First-principles data

rVV10 gives rock-salt ThC in Fm-3m (remark: without LO-TO splitting) a highest Γ-point phonon frequency of 167 cm⁻¹.
HSEsol predicts that TaNbP2 in Imm2 (-3% biaxial strain in the (010) plane) has a calculated VBM–CBM gap of 0.0 eV.
PBE+U predicts that CaFe2SiO6 in Cc has a cell parameter a of 10.26 Å, a unit cell dimension b of 8.923 Å, a c-axis length of 5.457 Å and a conventional unit cell angle β of 106.8 deg.
r2SCAN gives WSe3 in P-421m an enthalpy of formation of -0.1 eV atom⁻¹.
LDA gives Pd3In in Pm-3m an electronic DOS in a window of about ±0.2 eV centered on the Fermi energy of 0.800 states/eV per atom and an average v_F of 3.557 10⁵ m/s.
r2SCAN gives ordered InP0.5As0.5 in P3m1 (ε_biax = +1% in the (0001) plane) an ε_⊥ (normal to the (0001) plane) of -0.572 %.
LAK gives HfVO4 in P-4m2 (remark: doubtful: it includes the strain energy of another functional's geometry) an enthalpy of formation of -3.2 eV atom⁻¹.
PET-OMAD-S (machine-learned potential) predicts that buetschliite (K2CaC2O6) (ε_biax = -1.5% in the (0001) plane) has an atomic volume of 13 A^3/atom. Measurements on unstrained K2CaC2O6 (R-3m) find a volume of 13.76 Å³/atom (diffraction).
LDA predicts that GeBiSbSe4 in R3m (remark: without LO-TO splitting) has a highest Γ-point phonon frequency of 209 cm⁻¹.
PBEsol gives ordered AgCl0.5Br0.5 in Amm2 a cell parameter a of 3.829 Å, a unit cell dimension b of 3.751 Å, a c-axis length of 11.78 Å, a density of 6.497 g/cm^3 and a mean nearest-neighbour (NN) spacing of 2.742 Å.
LDA gives bct Sn in I4/mmm (started as I4/mmm) an atomic volume of 26 A^3/atom. Measurements on it find a volume of 29.51 Å³/atom (diffraction).
MACE-MPA-0 (machine-learned potential) predicts that Hg3Sb2P4 in P-43m has a minimum optical phonon frequency ω_min at the Γ point (imaginary modes negative) of 16.82 cm⁻¹.